Simulation summary

| formula | space group | system | functional | remark | result | experiment |
|---|---|---|---|---|---|---|
| L10 AuCu | P4/mmm | - | optB88-vdW | - | density of states within about 0.2 eV of the Fermi level 0.309 states/eV per atom; mean Fermi velocity 11.08 10⁵ m/s | - |
| KAuSe2O8 | P-1 | - | WC | - | calculated smallest direct gap 2.250 eV | - |
| GaAlAs2 | P63mc | - | r2SCAN+D3(BJ) | - | energy of formation -0.24 eV/atom | - |
| Fe8Al3 | R-3m | spins ferromagnetic | DFT (PBEsol) | - | volume 11.6 Å³/atom | - |
| BaCo2Ge | P63/mmc | at 1.5 GPa | HSE06 hybrid DFT | - | calculated band gap 0.00 eV | - |
| Sr2MgRhO6 | R-3 | - | SevenNet-l3i5 (machine-learned potential) | - | energy of formation -1.90 eV/atom | - |
| Hf2PtTe6 | R-3 | - | rev-vdW-DF2 | - | elastic constant C33 30.38 GPa; elastic constant C44 10.15 GPa; Poisson's ratio (Hill average) 0.289 | - |
| Co3CuAl3 | R3m | +3% uniaxial strain along [0001] | r2SCAN meta-GGA | - | density of states within about 0.2 eV of the Fermi level 0.560 states/eV per atom; spin polarisation near the Fermi level -47.03 %; largest spin moment on one atom 2.004 μB | - |
| germanium carbide (GeC) | P63/mmc | -2.4% uniaxial strain along [0001] | rev-vdW-DF2 | - | energy relative to the unstrained cell 1.337 meV/atom; uniaxial stress, positive in tension -0.837 GPa | - |
| Cd4GeTe5 | R-3m | - | HSE06 hybrid DFT | doubtful: it includes the strain energy of another functional's geometry | energy of formation -0.33 eV/atom | - |
| MoRuIrO6 | P3m1 | - | HSE06 hybrid DFT | - | calculated band gap 0.00 eV | - |
| Ti6Bi2O | C2/m | - | DFT (PBEsol) | - | bulk modulus 120 GPa | - |
| WFeCo6 | I4/mmm | on the lattice of WFeIr6 | HSE06 hybrid DFT | doubtful: the cell isn't fully relaxed | calculated band gap 0.00 eV | - |
| LaBiTe | P4/nmm | - | rVV10 | - | volume 33.7 Å³/atom | - |
| MnCoZn2 | I4/mmm | - | WC | - | density of states within about 0.2 eV of the Fermi level 0.556 states/eV per atom; mean Fermi velocity 4.194 10⁵ m/s; spin polarisation near the Fermi level -37.73 %; largest spin moment on one atom 3.164 μB | - |
| Al2Ga2BP5 | R3m | R3m order with 14% unlike pairs | HSE06 hybrid DFT | - | density 3.204 g/cm³; mean distance to the nearest neighbour 2.240 Å; lattice constant a 3.736 Å; lattice constant c 92.37 Å | - |
| Co2Sn3Pb | Pn-3m | - | PET-OMat-S (machine-learned potential) | - | energy of formation 0.07 eV/atom | - |
| Ir8Li3ZnGe4 | I4/mmm | - | DFT-LDA | doubtful: it includes the strain energy of another functional's geometry | energy of formation -0.26 eV/atom | - |
| Co2Ir4GaAl | P4/mmm | - | DFT (PBEsol) | - | bulk modulus 262 GPa | - |
| ZnCu7 | Fm-3m | - | AM05 | - | bulk modulus 153 GPa | - |
| Pb3SnS4 | Pmm2 | -1.2% uniaxial strain along [010] | rev-vdW-DF2 | - | volume 26.0 Å³/atom | - |
| NaInHfF6 | P312 | - | r2SCAN meta-GGA | - | mean electron mass 0.73 m_e | - |
| tantalum digermanide (TaGe2) | C2/m | - | r2SCAN meta-GGA | - | volume 17.8 Å³/atom | TaGe2 (P6222): volume = 15.79 Å³/atom (diffraction) |
| Co3Ag2Cu2 | I4mm | - | SevenNet-l3i5 (machine-learned potential) | - | energy of formation 0.21 eV/atom | - |